DFT results

rock-salt germanium(II) selenide; LDA; formation energy from the elements -0.2 eV atom⁻¹; vs measured: GeSe (Pnma): formation enthalpy -50.3 kJ/mol (298.15 K)
Ti2TaNbCo8 in P3m1; PBE+rVV10L (remark: doubtful: it includes the strain energy of another functional's geometry); formation energy from the elements -0.3 eV atom⁻¹
La$_{2}$BiFeO$_{6}$ in P$\bar{6}$m2, No. 187; RPBE; formation energy from the elements -2.2 eV atom⁻¹
gallium monoselenide in Fm$\bar{3}$m, No. 225; PBE+D3(BJ); formation energy from the elements -0.4 eV atom⁻¹; vs measured: GaSe (phase not stated): formation enthalpy -0.7587 eV/atom (298 K)
copper indium selenide in Amm2, No. 38; PBEsol; formation energy from the elements -0.3 eV atom⁻¹; vs measured: CuInSe2 (I-42d): formation enthalpy -200 kJ/mol
ZrW$_{2}$Mo in P2/m, No. 10; PW91; formation energy from the elements 0.1 eV atom⁻¹
PbAsSe, ultrathin sheet; revPBE (remark: doubtful: it includes the strain energy of another functional's geometry); formation energy from the elements 0.0 eV atom⁻¹
Pb$_{5}$C$_{3}$Ge$_{2}$ in R3m, No. 160; rSCAN (remark: doubtful: it includes the strain energy of another functional's geometry); formation energy from the elements 1.1 eV atom⁻¹
HgCu$_{7}$S$_{6}$Te$_{2}$ in P3m1, No. 156; PBEsol; formation energy from the elements -0.1 eV atom⁻¹
TaSnS$_{2}$Se$_{2}$ in P3m1, No. 156; optB88-vdW (remark: doubtful: it includes the strain energy of another functional's geometry); formation energy from the elements -0.5 eV atom⁻¹
PdAuSn8 in C222; TPSS (remark: doubtful: it includes the strain energy of another functional's geometry); formation energy from the elements -0.2 eV atom⁻¹
caesium silver antimony iodide in P4/mmm, No. 123; PBEsol; formation energy from the elements -1.0 eV atom⁻¹
B$_{6}$N$_{5}$Sb in Cm, No. 8; LDA; formation energy from the elements -0.9 eV atom⁻¹
Ga$_{2}$AlN$_{3}$ in P6$_{3}$mc, No. 186; LDA (remark: doubtful: it includes the strain energy of another functional's geometry); formation energy from the elements -1.3 eV atom⁻¹
MgAu$_{3}$ in Cmmm, No. 65; PET-OMAD-S (machine-learned potential); formation energy from the elements -0.4 eV atom⁻¹
LaYGa$_{2}$O$_{6}$ in R32, No. 155; PBE; formation energy from the elements -2.7 eV atom⁻¹
GaAlSe$_{3}$ in C2/m, No. 12; rev-vdW-DF2 (remark: doubtful: it includes the strain energy of another functional's geometry); formation energy from the elements -0.6 eV atom⁻¹
HfNbTi$_{2}$O$_{8}$ in P$\bar{4}$m2, No. 115; LDA (remark: doubtful: it includes the strain energy of another functional's geometry); formation energy from the elements -3.4 eV atom⁻¹
Al$_{2}$InGaO$_{6}$ in P$\bar{6}$m2, No. 187; PBEsol (remark: doubtful: it includes the strain energy of another functional's geometry); formation energy from the elements -2.1 eV atom⁻¹
PbCuH$_{4}$ in P4/mmm, No. 123; SCAN (remark: doubtful: it includes the strain energy of another functional's geometry); formation energy from the elements 0.5 eV atom⁻¹
Ti2VC2N in I4mm; PBEsol; formation energy from the elements -1.1 eV atom⁻¹
Co2MnGe in Fm-3m; PBE; formation energy from the elements -0.2 eV atom⁻¹; vs measured: formation enthalpy -126.4 kJ/mol, or -0.3275 eV/atom (powder, 298 K, high-temperature direct synthesis calorimetry)
InS in P63/mmc, started as P63/mmc; r2SCAN+D3(BJ) (remark: doubtful: it includes the strain energy of another functional's geometry); formation energy from the elements -0.7 eV atom⁻¹; vs measured: InS (Pnnm): formation enthalpy -33 kcal/mol (298 K)
K2TiCl6 in Fm-3m; SCAN (remark: doubtful: it includes the strain energy of another functional's geometry); formation energy from the elements -2.1 eV atom⁻¹; vs measured: formation enthalpy -1747 kJ/mol